{"compound": "CdAl", "space_group": "Fd-3m", "method": "DFT-LDA", "volume [Å³ per atom]": 19}
{"compound": "GeSi2O6", "space_group": "C2, monoclinic", "method": "rigid-ion Morse (force field)", "volume [Å³ per atom]": 14}
{"compound": "Co3Fe", "space_group": "P4/mmm, tetragonal", "method": "EAM (force field)", "volume [Å³ per atom]": 11}
{"compound": "CdI2-type hafnium(IV) sulfide", "method": "DFT-LDA", "volume [Å³ per atom]": 21}
{"compound": "Ni2TiSrSb2", "space_group": "R3m, rhombohedral", "method": "GGA-PBEsol", "volume [Å³ per atom]": 21}
{"compound": "Nb4Cu2O11", "space_group": "C2/m, monoclinic", "method": "r²SCAN+rVV10", "volume [Å³ per atom]": 14}
{"compound": "In5P3As2", "space_group": "R3m, rhombohedral", "system": "pressurized to 1.5 GPa", "method": "PW91", "volume [Å³ per atom]": 27}
{"compound": "In2Ni3S2 shandite", "method": "GGA-PBEsol", "volume [Å³ per atom]": 16}
{"compound": "spinel cadmium thiochromite", "space_group": "Fd-3m, cubic", "method": "MACE-MPA-0 (machine-learned potential)", "volume [Å³ per atom]": 20, "measured": "volume 19.05 Å³/atom (diffraction)"}
{"compound": "Al2Nb3Hf3C4", "space_group": "P3m1, trigonal", "method": "SevenNet-l3i5 (machine-learned potential)", "volume [Å³ per atom]": 14}
{"compound": "Ta2NbN3", "space_group": "Cm", "system": "-0.8% biaxial strain in the (001) plane", "method": "DFT-LDA", "volume [Å³ per atom]": 10}
{"compound": "InAlCdTe4", "space_group": "I-4, tetragonal", "method": "GGA-PBE", "volume [Å³ per atom]": 35}